A two-dimensional (2D) nanosheet of SnCl2 (tin(II) chloride) in C2/m (2 layers) was studied in DFT-HSE06 (remark: doubtful: the cells may differ in a second way, such as a distortion that only some of them made, so their differences needn't come from the stated change), where its ionization potential (IP) equals 6.86 eV. In the lab, SnCl2 (Pnma) shows an ionisation energy of 6.6 eV (film, UPS). Within HSE06+D3(BJ), AgNCO in P21/m is found to have a calculated largest energy gap near the Fermi level of 4.447 eV and a calculated gap between the highest occupied and lowest unoccupied levels of 4.447 eV. The (10-10) face of K2HfH6 in P-62m (10.9 Å film) was studied in WC, where its E_vac − E_CBM equals 0.72 eV. Within DFT-PBEsol, Nb3HfV2GeSi2 in Amm2 is found to have a DOS near EF (about ±0.4 eV) of 0.780 states/eV per atom, an electron spin polarization in an energy window around EF of 4.75 %, a maximum site-projected spin moment of 0.476 Bohr magnetons and an E_mix (ref. Nb3Hf3GeSi2 and Nb3V3GeSi2, both P-62m) of 25.81 meV/atom.